DFT results

Within PET-OMat-S (machine-learned potential), Ti2CN [P-3m1] is found to have a volume of 9.9 Å³/atom.
CdIn2SiO6 [P-6m2, hexagonal] was studied in DFT-LDA, where its volume equals 12.2 Å³/atom.
ZrTiO4 [P2_1/m, monoclinic] was studied in SevenNet-l3i5 (machine-learned potential), where its volume equals 11.4 Å³/atom.
Within PET-OMat-S (machine-learned potential), InScNP [P3m1] is found to have a volume of 19.8 Å³/atom.
wurtzite SiGe [P6_3mc, hexagonal] was studied in PET-OMAD-S (machine-learned potential), where its volume equals 21.2 Å³/atom.
When In2S3 (R-3c) is measured, the volume is 21.83 Å³/atom (diffraction). Within PBE+D3(BJ), In2S3 [R-3m, rhombohedral] is found to have a volume of 22.1 Å³/atom.
Measurements on Mo4GaS8 (F-43m) find a volume of 17.77 Å³/atom (diffraction). Within MACE-MPA-0 (machine-learned potential), Mo4GaS8 [F-43m] is found to have a volume of 18.3 Å³/atom.
Within MS2, B2 CsBr is found to have a volume of 40.5 Å³/atom.
HfTiSnSiO8 [I-4m2, tetragonal] (pressure: 8 GPa) was studied in GGA-PBEsol, where its volume equals 10.9 Å³/atom.
Experimentally, ZnO (P63mc) has a volume of 11.80 Å³/atom (diffraction). Within AM05, B4 ZnO is found to have a volume of 11.8 Å³/atom.
Within rSCAN, ScMg2Se3F [P-6m2, hexagonal] (-3% (0001) biaxial strain) is found to have a volume of 17.5 Å³/atom.
Within GGA-PBEsol, NiMo [P2/m] is found to have a volume of 12.9 Å³/atom.
In experiments on unstrained YPtSb (F-43m), the volume is 23.05 Å³/atom (diffraction). YPtSb [F-43m, cubic] (-1% (001) biaxial strain) was studied in PET-OMat-S (machine-learned potential), where its volume equals 23.9 Å³/atom.
Within r²SCAN+D3(BJ), CuSn3O4 [P4mm, tetragonal] (+0.8% (001) biaxial strain) is found to have a volume of 16.5 Å³/atom.
Within GGA-PBEsol, Hf3ZrO8 [P1, triclinic] (+1.5% (001) biaxial strain) is found to have a volume of 11.2 Å³/atom.
Experiment gives Sb (R-3m) a volume of 29.99 Å³/atom (78 K, diffraction). Within PET-OMat-S (machine-learned potential), Sb [Im-3m] is found to have a volume of 27.3 Å³/atom.
When unstrained InSb (F-43m) is measured, the volume is 33.85 Å³/atom (diffraction). InSb [Pmmn, orthorhombic] (under uniaxial strain of -3% in the [010] direction) was studied in PET-OMAD-S (machine-learned potential) (remark: doubtful), where its volume equals 26.8 Å³/atom.
CdZn2SSe2 [P3m1, trigonal] (pressure: 1 GPa) was studied in SevenNet-0 (machine-learned potential), where its volume equals 24.0 Å³/atom.
Within GGA-PBEsol, InZn3 [Pmm2] is found to have a volume of 17.1 Å³/atom.
Within GGA-PBEsol, Li8HfO6 [R-3, rhombohedral] (+1.5% (0001) biaxial strain) is found to have a volume of 8.9 Å³/atom.
NaMg14Ta [P-6m2, hexagonal] was studied in MACE-MPA-0 (machine-learned potential), where its volume equals 22.5 Å³/atom.
In experiments on unstrained AuTe2I (Pmma), the volume is 30.24 Å³/atom (diffraction). AuTe2I [Pmma] (+0.5% uniaxial strain along [001]) was studied in PET-MAD-S 1.6 (machine-learned potential), where its volume equals 31.9 Å³/atom.
BVO4 [Cmmm, orthorhombic] was studied in GGA-PBEsol, where its volume equals 8.1 Å³/atom.
Within PET-OMat-S (machine-learned potential), CoNiSi2 [P4/mmm, tetragonal] (-3.6% (100) biaxial strain) is found to have a volume of 10.9 Å³/atom.